{"formula": "orthorhombic Zn2TaN3(100) surface", "sg": "Cmc21", "case": "9.7 Å film", "observed": "Zn2TaN3 (alloy, P63mc): band gap 2.4 eV (film, UV-Vis absorption)", "xc": "r2SCAN meta-GGA", "calculated VBM–CBM gap [eV]": 2.59}
{"formula": "tetragonal La2CoPdC", "sg": "P4/mmm", "xc": "TPSS", "calculated VBM–CBM gap [eV]": 0.00}
{"formula": "CaNiAl", "sg": "Pbcm", "case": "(010) surface, 7.5 Å film", "xc": "HSE06 hybrid DFT", "calculated VBM–CBM gap [eV]": 0.00}
{"formula": "Zr3NbS8", "sg": "R-3m", "case": "sheet, 1 layer", "xc": "HSE06 hybrid DFT", "calculated VBM–CBM gap [eV]": 0.00}
{"formula": "orthorhombic Fe5Ni6Ge(001) surface", "sg": "Immm", "case": "15.7 Å film", "xc": "HSE06 hybrid DFT", "calculated VBM–CBM gap [eV]": 0.00}
{"formula": "hexagonal La3Rh2NiSn3(10-10) surface", "sg": "P-62m", "case": "19.4 Å film", "xc": "HSE06 hybrid DFT", "calculated VBM–CBM gap [eV]": 0.00}
{"formula": "monoclinic CsRbSrSn2S4", "sg": "Cm", "xc": "HSE06 hybrid DFT", "calculated VBM–CBM gap [eV]": 1.36}
{"formula": "Mg2SSe", "sg": "Pmmn", "case": "(100) surface, 7.5 Å film", "xc": "HSE06@PBE", "calculated VBM–CBM gap [eV]": 2.53}
{"formula": "cubic Cs2PoAt6(111) surface", "sg": "Fm-3m", "case": "6.9 Å film", "xc": "HSE06 hybrid DFT", "calculated VBM–CBM gap [eV]": 2.15}
{"formula": "rhombohedral Pt3Cu4Al", "sg": "R3m", "xc": "r²SCAN+D3(BJ)", "calculated VBM–CBM gap [eV]": 0.00}
{"formula": "CaPdNiP2", "case": "thin (100)-oriented layer, about 8 Å thick, with Ba for the outermost Ca", "xc": "DFT (PBEsol)", "calculated VBM–CBM gap [eV]": 0.00}
{"formula": "orthorhombic AuGaSe2(010) surface", "sg": "Pna21", "case": "8.5 Å film", "xc": "DFT-LDA", "calculated VBM–CBM gap [eV]": 1.64}